Computed values

When SrF2 (Fm-3m) is measured, the ionisation energy is 10.96 eV (printed as work function, counted from valence band top). The (111) surface of cubic SrF2 (Fm-3m) (10.0 Å film) was studied in PBEsol+D3(BJ), where its ionization potential equals 7.39 eV.
A two-dimensional crystal of tin(IV) fluoride (I4/mmm) (2 ML) was studied in r2SCAN+rVV10, where its ionization potential equals 11.32 eV.
The (11-20) surface of CdHgSTe (R3m) (6.6 Å film) was studied in PBEsol, where its ionization potential equals 5.38 eV.
In the lab, Sb2Se3 (orthorhombic, Pbnm setting, Pnma) shows an ionisation energy of 5.13 eV ((100) face, XPS valence band edge and secondary electron cut-off). A two-dimensional crystal of antimony selenide (Pnma) (4 ML) was studied in LDA, where its ionization potential equals 5.22 eV.
Experiment gives the (111) surface of Cu2O (Pn-3m) an ionisation energy of 5.78 eV ((111) face, 90 K, 6 eV laser photoemission). A (1 1 1)-oriented surface of cuprite (cuprous oxide) (9.9 Å slab) was studied in PBE, where its ionization potential equals 4.83 eV.
A sheet of BiSbTe3 (R3m) (1 layer) was studied in r2SCAN+D3(BJ) (remark: doubtful), where its ionization potential equals 5.29 eV.
Within HSE06@PBE, a (1 0 0)-oriented surface of KNaSe (Pnma) (8.1 Å slab) is found to have an ionization potential of 4.12 eV.
Within PBE0@PBE, a two-dimensional crystal of In$_{2}$GaSb$_{3}$Te$_{9}$ (remark: doubtful) is found to have an ionization potential of 5.51 eV.
Within HSE06@PBE, a (0 0 1)-oriented surface of Li$_{4}$PH (I4$_{1}$/a) (15.1 Å slab) is found to have an ionization potential of 3.85 eV.
Within HSE06, a (0 0 1)-oriented surface of tetrarooseveltite (bismuth arsenate) (5.8 Å slab) is found to have an ionization potential of 8.16 eV.
In experiments on SnSe (orthorhombic (GeS-type, Pnma)), the ionisation energy is 4.92 eV ((100) face, XPS secondary cut-off). Within PBEsol, a (0 0 1)-oriented surface of NaCl-type tin selenide (8.9 Å slab) is found to have an ionization potential of 4.07 eV.
Within r2SCAN, a (11$\bar{2}$0)-oriented surface of InBP$_{2}$ (R3m) (5.4 Å slab) is found to have an ionization potential of 4.29 eV.
A sheet of TlAlBr4 (C2/m) (1 layer) was studied in rev-vdW-DF2, where its ionization potential equals 6.49 eV.
Within PBE+D3(BJ), a two-dimensional crystal of Pt$_{2}$Se$_{3}$Te (P3m1) (1 ML) (remark: doubtful) is found to have an ionization potential of 4.97 eV.
A (11$\bar{2}$0)-oriented surface of ScGaO$_{3}$ (R$\bar{3}$) (5.2 Å slab) was studied in PBE, where its ionization potential equals 6.52 eV.
Within PBE+D3(BJ), a two-dimensional crystal of Ga$_{2}$TeSe (P3m1) (4 ML) (remark: doubtful) is found to have an ionization potential of 4.24 eV.
Within PBE+D3(BJ), a two-dimensional crystal of W$_{2}$Mo$_{2}$S$_{5}$Te$_{3}$ (Cm) (2 ML) (remark: doubtful) is found to have an ionization potential of 4.67 eV.
When GaN (P63mc) is measured, the ionisation energy is 7.5 eV (p-type; sum of electron affinity and band gap). Within PBEsol, a (1 1 0)-oriented surface of β-gallium nitride (9.5 Å slab) is found to have an ionization potential of 5.83 eV.
In the lab, SnO2 (rutile, P42/mnm) shows an ionisation energy of 8.5 eV. A (0 1 0)-oriented surface of tin dioxide (Pbca) (9.7 Å slab) was studied in PBEsol, where its ionization potential equals 8.16 eV.
Within PBE, a (11$\bar{2}$0)-oriented surface of YScInN$_{3}$ (P3m1) (10.1 Å slab) is found to have an ionization potential of 3.67 eV.
A two-dimensional crystal of 1T-platinum diselenide (P$\bar{3}$m1) (2 ML) was studied in LDA, where its ionization potential equals 5.04 eV.
Within PBE+D3(BJ), a two-dimensional crystal of Sb$_{2}$STe$_{2}$ (C2/m) (2 ML) is found to have an ionization potential of 4.82 eV.
A (1 1 0)-oriented surface of Na$_{2}$PtH$_{6}$ (Fm$\bar{3}$m) (10.2 Å slab) was studied in r2SCAN, where its ionization potential equals 6.51 eV.
Experimentally, Bi2Te3 (R-3m) has an ionisation energy of 5.3 eV (photoemission threshold). A two-dimensional crystal of bismuth telluride (R$\bar{3}$m) (2 ML) was studied in PBE+D3(BJ), where its ionization potential equals 4.97 eV.